DFT results

GeSc2S4 [F222, no. 22] by r2SCAN => volume 20.6 A^3/atom
C2H4FNS [P-1, no. 2], external pressure of 1 GPa by rev-vdW-DF2 => volume 10.3 A^3/atom
Ti3MnPd4 [P4/mmm, no. 123], -0.8% biaxial strain parallel to (001) by SG4 => volume 14.4 A^3/atom
CoNi3Sn2 [P-3m1, no. 164] by PBEsol => volume 13.3 A^3/atom
In2B2PAs3 [Cm], -0.75% biaxial strain in the (010) plane by GAM => volume 20.1 A^3/atom
Zn6S3Se2Te [R3m, no. 160] by PBEsol => volume 21.7 A^3/atom
ordered CaBiO2I0.25Br0.75 [Cm, no. 8], -0.5% biaxial strain parallel to (010) by PBEsol => volume 19.7 A^3/atom
ZrCrAs [Pnma, no. 62] by PBEsol => volume 15.8 A^3/atom
MgSc2GeN4 [I-42m, no. 121] by HSE06 => volume 13.2 A^3/atom
PbCdSn2Se4 [P2] by PBEsol => volume 25.9 A^3/atom
MnCu4S5 [I-4, no. 82] by PBEsol => volume 16.9 A^3/atom
LiCa2AgCl6 [R3, no. 146], +1% biaxial strain parallel to (0001) by r2SCAN => volume 24.7 A^3/atom
KNa2Cl3 [P-3m1, no. 164] by LDA => volume 22.7 A^3/atom
C8H14O4 [P1, no. 1], +1% biaxial strain parallel to (010) by rVV10 => volume 8.1 A^3/atom; vs measured: unstrained C8H14O4 (P1): volume = 8.53 Å³/atom (296 K, diffraction)
AgCu4S4 [P-3m1, no. 164] by AM05 => volume 16.4 A^3/atom
Sr2MgNbO6 [C2/m, no. 12], -1.5% biaxial strain parallel to (001) by r2SCAN => volume 12.6 A^3/atom